Calculations on the Li-Ni-Al compound LiNi₂Al (Fm-3m) with DFT-PBEsol yield a volume of 11.1 Å^3/atom. With DFT (r2SCAN), we obtain for HfAuAl (F-43m) a volume of 20.2 Å^3/atom. Calculations on the rhodium lead bismuth sulfide Rh₃PbBiS₂ (R-3m) with DFT-PBEsol yield a volume of 18.5 Å^3/atom. Calculations on the aluminum tungsten oxide Al₂WO₆ (P-31m) with r²SCAN+rVV10 yield a volume of 9.2 Å^3/atom. In experiments on LiNaSO4 (P31c), the volume is 11.83 Å³/atom (296 K, diffraction). Calculations on LiNaSO₄ (I-4) with DFT (r2SCAN) yield a volume of 11.8 Å^3/atom. With hybrid DFT (HSE06), we obtain for La₄O₅Te (P-3m1) a volume of 19.2 Å^3/atom. Calculations on TaSeS (P63mc) with r²SCAN+D4 yield a volume of 21.2 Å^3/atom. Calculations on the rubidium niobium tungsten oxide RbNbWO₆ (P2₁2₁2₁) with DFT (r2SCAN) yield a volume of 19.2 Å^3/atom. Calculations on the sodium lanthanum tin sulfide NaLaSn₂S₄ (I-4m2) with r²SCAN+rVV10 yield a volume of 24.5 Å^3/atom. As measured, SnAg3 (Pmmn) has a volume of 18.49 Å³/atom (diffraction). Calculations on epsilon-SnAg₃ (Pmmn) with DFT (r2SCAN) yield a volume of 18.8 Å^3/atom. With r²SCAN+rVV10, we obtain for SnP₂S₇ (C2) a volume of 26.3 Å^3/atom. Calculations on the Os-Hf-Sn compound Os₂HfSn (Fm-3m) with DFT-PBE yield a volume of 17.1 Å^3/atom. With r²SCAN+rVV10, we obtain for Sb₂As₂Se₅I₂ (C2) a volume of 30.9 Å^3/atom. In the lab, Na2C2O4 (P21/c) shows a volume of 11.71 Å³/atom (140 K, diffraction). Calculations on Na₂C₂O₄ (I4₁/amd) with DFT (r2SCAN) yield a volume of 10.8 Å^3/atom. With DFT (r2SCAN), we obtain for the silver oxide Ag₄₄O₁₅ (P-42m) a volume of 17.3 Å^3/atom. With r²SCAN+rVV10, we obtain for CaSn3S4 (Cmc21) a volume of 23.8 Å^3/atom.